r2SCAN predicts that rock-salt sodium chloride ((110) plane strained biaxially by +2.4%) has a strain energy per atom of 3.265 meV per atom and an average in-plane stress (σxx + σyy)/2 (tensile > 0) of 1.271 GPa. HSE06 predicts that RbLi2Sb (R3m, #160) has a computed energy band gap of 0.9 eV. r2SCAN gives 15R-ZnS (R3m) (+0.8% biaxial strain in the (0001) plane) a total (electronic + ionic) dielectric constant of 9. Experiment gives unstrained ZnS (F-43m) a static permittivity of 8.9 (300 K, oscillator fit to infrared reflectivity). WC predicts that SbScF6 (R-3) has a volume of 16 Å³/atom.